Simulation summary

At the r2SCAN meta-GGA level, the CsCl-type USb (211) surface shows a work function Φ of 3.8 eV. At the r2SCAN meta-GGA level, the (121) surface of perovskite SrIrO3 in Pnma shows a work function Φ of 4.8 eV. Experiment gives SrIrO3 (orthorhombic perovskite, Pnma) a work function of 5.3 eV (film, XPS secondary electron cut-off). At the r2SCAN meta-GGA level, the L12 Co₃Pt (211) surface shows a work function Φ of 4.7 eV. According to r2SCAN meta-GGA, the Hf₂CS MAX phase (0001) surface in P6₃/mmc, No. 194 has a work function Φ of 5.2 eV. At the DFT (PBEsol) level, the Heusler Ni₂TiSn (210) surface (ISPIN = 1) shows a work function Φ of 4.3 eV. At the r2SCAN meta-GGA level, the Hf₃BN₂ (010) surface in Cmcm, No. 63 shows a work function Φ of 1.8 eV. At the r2SCAN meta-GGA level, the Zr₅CuPb₃ (11-20) surface in P6₃/mcm, No. 193 shows a work function Φ of 4.1 eV. According to r2SCAN meta-GGA, the Hf₂Be₂Ga (301) surface in P4/mbm, No. 127 has a work function Φ of 3.9 eV. According to r2SCAN+rVV10, the LaGe (010) surface in Cmcm, No. 63 has a work function Φ of 2.2 eV. According to optB86b-vdW, the (113) surface of Cu2Te3 in C2/m has a work function Φ of 4.9 eV. At the r2SCAN meta-GGA level, the Sm₂Rh₃Zn (21-31) surface in R-3m, No. 166 shows a work function Φ of 3.4 eV. According to DFT (PBEsol), the Nb₃B₂ (301) surface in P4/mbm, No. 127 has a work function Φ of 4.1 eV. As measured, Nb3B2 (P4/mbm) has a work function of 3.3 eV (thermionic emission). At the r2SCAN meta-GGA level, the CoNiSi (001) surface in Pnma, No. 62 shows a work function Φ of 4.6 eV. At the r2SCAN meta-GGA level, the (10-11) surface of AlB2-type HfB2 in P6/mmm shows a work function Φ of 4.3 eV. Experimentally, HfB2 (P6/mmm) has a work function of 3.85 eV. According to r2SCAN meta-GGA, the NbRh (110) surface in P4/mmm, No. 123 has a work function Φ of 4.4 eV. At the r2SCAN meta-GGA level, the Y₂Ru₂Ga (112) surface in Immm, No. 71 shows a work function Φ of 3.7 eV. At the DFT-LDA level, the (031) surface of Pd5Al2Si in Pbam shows a work function Φ of 5.0 eV. At the r2SCAN meta-GGA level, the Zr₂SiAs₃ (001) surface in P-4m2, No. 115 shows a work function Φ of 5.3 eV. According to r2SCAN meta-GGA, the La₃Au₉In₂ (011) surface in Immm, No. 71 has a work function Φ of 4.0 eV. At the DFT (PBEsol) level, the Hf₂CuN (010) surface in Cmcm, No. 63 shows a work function Φ of 4.7 eV. According to DFT (PBEsol), the L21 Au₂ZrIn (211) surface has a work function Φ of 4.2 eV. At the r2SCAN meta-GGA level, the Ni₃CoO₆ (10-14) surface in R-3, No. 148 shows a work function Φ of 5.6 eV. According to r2SCAN+rVV10, the (10-14) surface of Bi2AsTe in R-3m has a work function Φ of 4.2 eV. At the r2SCAN meta-GGA level, the ZrVSn (001) surface in I4/mmm, No. 139 shows a work function Φ of 3.6 eV. According to r2SCAN meta-GGA, the Ni₃Sb (001) surface in Pmmn, No. 59 (ISPIN = 1) has a work function Φ of 4.7 eV. According to r2SCAN meta-GGA, the (11-26) surface of Er2GaAl3 in R-3m has a work function Φ of 3.7 eV. According to r2SCAN meta-GGA, the Sc₃IrSi₃ (103) surface in Pnma, No. 62 has a work function Φ of 3.7 eV. At the DFT (PBEsol) level, the NdZrSb (001) surface in I4/mmm, No. 139 shows a work function Φ of 2.5 eV. At the r2SCAN meta-GGA level, the YIrZn₂ (001) surface in Cmcm, No. 63 shows a work function Φ of 4.1 eV. At the r2SCAN meta-GGA level, the SrLa₈Ir₅ (20-1) surface in C2/m, No. 12 shows a work function Φ of 2.6 eV. At the r2SCAN meta-GGA level, the (211) surface of B2 ScRh in Pm-3m shows a work function Φ of 3.4 eV. At the r2SCAN meta-GGA level, the Rh₃Ir (111) surface in Pm-3m, No. 221 shows a work function Φ of 5.2 eV.